r²SCAN+rVV10 gives triclinic TlH2PO3 [P1] a magnetic moment of 0.00 μ_B/atom. r2SCAN meta-GGA predicts that tetragonal Zr2RuIrSb2 [P-4m2] has a magnetic moment of 0.00 μ_B/atom. r2SCAN meta-GGA gives tetragonal Tc2RuSi2 [I4/mmm] an energy relative to the most stable decomposition products of 7 meV atom⁻¹ and a total density of states (TDOS) at E_F of 0.40 per eV per atom. HSE06 hybrid DFT gives trigonal Sr3Cu2Zn2Sb4 [P-3m1] a computed VBM–CBM gap of 0.00 eV. r²SCAN+rVV10 gives tetragonal ZnIn2Te4 [I-4] a crystal density of 5.72 g/cm^3, an energy relative to the most stable decomposition products of -25 meV atom⁻¹ and an atomisation energy per atom of 2.90 eV per atom. Measurements on it find a density of 5.83 g/cm³ (defect chalcopyrite). r²SCAN+D4 gives beta-HgO2 a volume per atom of 14.8 Å3/atom. Measurements on it find a volume of 14.62 Å³/atom (diffraction). r2SCAN meta-GGA gives K3TaO4 [Pmn21] a largest squared coupling factor of the longitudinal thickness mode of 16.0 %, a piezoelectric charge coefficient d_33 along the direction of its maximum of 43.7 pC/N, a maximum longitudinal piezoelectric stress coefficient of 0.54 C m⁻², a maximum effective transverse piezoelectric coefficient e31,f of 0.66 C m⁻², a maximum piezoelectric voltage constant g_33 of 557.3 mV m/N and a max. harvester FoM e31,f²/ε of 7.9 GPa. r2SCAN meta-GGA predicts that cubic OsSn2 [Fm-3m] has a magnetic moment of 0.00 μ_B/atom.